| crystal | space group | case | functional | remark | result | lab value |
|---|---|---|---|---|---|---|
| Sb2Se3 | Pnma | - | PBE+D3(BJ) | - | harmonic mean of the directional hole effective masses 0.420 mₑ | - |
| L12 Ni3Pd | Pm-3m | (111) surface, 8.4 Å film | PBE | - | mean nearest-neighbour (NN) spacing 2.526 Å; extent of the slab's atomic coordinates along the surface normal 6.449 Å; minimum interatomic distance 2.510 Å | - |
| orthorhombic tin(IV) oxide | Pbca | point defect Sn_i⁰, Sn-rich environment, 48 atoms per supercell | r2SCAN | doubtful: it includes the strain energy of another functional's geometry | ΔE_f 5.37 eV | - |
| rhombohedral ordered CdAl1.5In0.5O4 | R-3m | - | PBE | - | formation energy from the elements -2.17 eV per atom | - |
| monoclinic Ni2Cu3 | C2/m | - | PBE | - | K_0 167 GPa | - |
| trigonal ordered Sn0.25Ge0.625Si0.125 | P3m1 | point defect Sb_Si, 1 in every 4 substituted | PBEsol | doubtful | substitution energy 0.25 eV | - |
| monoclinic ordered AlP0.4As0.6 | Cm | point defect V_P⁰ (site 1 of 2), 30-atom supercell, elemental reference states | PBE | doubtful: it includes the strain energy of another functional's geometry | ΔE_f 4.04 eV | - |
| GeSb2Se4 | R3m | neutral Sb vacancy (site 2 of 2), 28-atom cell | PBEsol | - | calculated largest eigenvalue gap in the neighborhood of the Fermi level 0.238 eV; calculated HOMO-LUMO gap 0.000 eV | - |
| orthorhombic ordered Mg0.8Zn0.2O (010) | Immm | slab thickness = 8.4 Å | HSE06@PBE | - | electron affinity (EA) 1.83 eV | - |
| trigonal Ga2AlP2As | P3m1 | - | SevenNet-0 (machine-learned potential) | - | volume 21.7 Å³ per atom | - |
| TiCo2Hg | Fm-3m | - | r2SCAN | - | avg. Fermi velocity v_F 2.858 10⁵ m/s | - |
| stishovite (silicon(IV) oxide) | P42/mnm | (100) surface, slab thickness = 8.5 Å | MS2 | doubtful: it includes the strain energy of another functional's geometry | E_surf 1.37 J/m² | SiO2 (amorphous): mean surface energy 0.26 J/m² (296 K, total surface energy, anhydrous, heat of solution) |
| modified-fluorite ruthenium oxide (110) | - | slab thickness = 6.8 Å | PBEsol | - | mean density of states in a window of roughly ±0.2 eV centred on E_F 0.600 states/eV per atom | - |
| α-gallia (0001) | - | slab thickness = 6.7 Å | PBEsol | - | ionisation energy 7.25 eV | - |
| trigonal ordered Si0.5Ge0.375Sn0.125 | P3m1 | point defect Ge_Si⁰ (next to 1 Ge and 3 Sn), 32-atom supercell, elemental reference states | PBEsol | - | ΔE_f -0.08 eV | - |
| cubic ordered Hf0.75Zr0.25N | Pm-3m | - | LDA | - | mean density of states in a window of roughly ±0.4 eV centred on E_F 0.307 states/eV per atom | - |
| trigonal SnSi5 | P3m1 | point defect B_Si (site 3 of 5), 1 in every 20 substituted | PBEsol | - | cell parameter a 3.894 Å; c-axis lattice parameter 9.728 Å; ⟨d_NN⟩ (dopant site, 4-fold coordination) 2.102 Å; relative change in mean atomic volume -4.052 % | - |
| InGaZnO4 | R3m | (11-20) surface, 8.4 Å film | PBE0+D4 | doubtful: the cell's symmetry or starting geometry may have kept it from a lower structure | calculated VBM–CBM gap 3.57 eV | bulk InGaZnO4 (phase not stated): band gap 3.4 eV |
| BiSbSeTe2 | - | neutral Sb vacancy in a sheet, 35-atom cell | PBEsol | doubtful | vacuum work function 5.36 eV | - |
| trigonal HfTa2C3 | P-3m1 | - | LDA | doubtful: it includes the strain energy of another functional's geometry | formation energy from the elements -0.83 eV per atom | - |
| theta-tantalum(III) nitride (11-20) | - | slab thickness = 5.9 Å | rev-vdW-DF2 | doubtful: it includes the strain energy of another functional's geometry | E_surf 3.46 J/m² | - |
| tetragonal ordered Ga0.5Al0.5P | P-4m2 | point defect P_Al⁰, 32-atom supercell, elemental reference states | MS2 | doubtful: it includes the strain energy of another functional's geometry | ΔE_f 4.03 eV | - |
| MnCoB2 | Pmn21 | - | SevenNet-l3i5 (machine-learned potential) | - | K_0 270 GPa | - |
| trigonal Mg2SnZn9O12 | P31m | - | PBEsol | - | volume 12.3 Å³ per atom | - |
| trigonal Ni2In3 (0001) | P-3m1 | slab thickness = 15.9 Å | LDA | - | calculated VBM–CBM gap 0.00 eV | - |
| TaV2 Laves phase | Fd-3m | point defect v_Ta⁰, V-rich environment, 24 atoms per supercell | MACE-MPA-0 (machine-learned potential) | - | ΔE_f 4.48 eV | - |
| zinc germanium diarsenide | - | film with its surfaces parallel to the (110) planes, around 8 angstroms thick, outermost arsenic swapped out for phosphorus | PBEsol | - | electron affinity (EA) 4.65 eV | - |
| trigonal Mg2AsI (11-20) | P3m1 | slab thickness = 4.1 Å | SCAN | - | electron affinity (EA) 3.47 eV | - |
| monoclinic ordered TiSi0.5Ge0.5 | P21/m | - | LDA | - | mean density of states in a window of roughly ±0.4 eV centred on E_F 0.452 states/eV per atom | - |
| 2H-stannic sulfide | - | ultrathin sheet, thickness of 2 layers | LDA | - | calculated direct gap E_g,dir 1.551 eV | bulk SnS2 (P-3m1): smallest direct gap 2.88 eV (optical measurement) |
| hexagonal HfNi3 (0001) | P63/mmc | slab thickness = 12.9 Å | r2SCAN | - | vacuum work function 4.75 eV | - |
| tetragonal ordered RbCl0.5I0.5 | P4/mmm | point defect Te_Cl, 1 in every 8 substituted | PBE | doubtful: it includes the strain energy of another functional's geometry | substitution energy 2.98 eV | - |